DFT results

bcc Pb
functional: PBEsol
mean atomic volume: 30.0 Å³/atom
measured: Pb (Fm-3m): volume = 30.33 Å³/atom (diffraction)

tetragonal Nb2AlCN2 [I4mm, tetragonal]
functional: SevenNet-l3i5 (machine-learned potential)
polycrystalline shear modulus in the Voigt-Reuss-Hill approximation: 113.1 GPa
isotropic Young's modulus in the Voigt–Reuss–Hill (VRH) scheme: 298.0 GPa
stiffness matrix element C11: 375.6 GPa
stiffness matrix element C12: 199.4 GPa
stiffness matrix element C13: 199.5 GPa
stiffness matrix element C33: 535.6 GPa

hexagonal ordered W0.5Mo0.5Co3 [P-6m2, hexagonal], [1-100], [0001] shear strain component = +1.8%
functional: PET-OMat-S (machine-learned potential)
strain energy: 1.348 meV/atom
shear stress σ_s: 2.092 GPa

monoclinic Li2Ba2Cd3Sn3 [Cm, monoclinic], biaxial ε_∥ = -0.75%, (100) plane
functional: PET-OMAD-S (machine-learned potential)
strain energy: 0.368 meV/atom
mean biaxial stress (tension positive): -0.317 GPa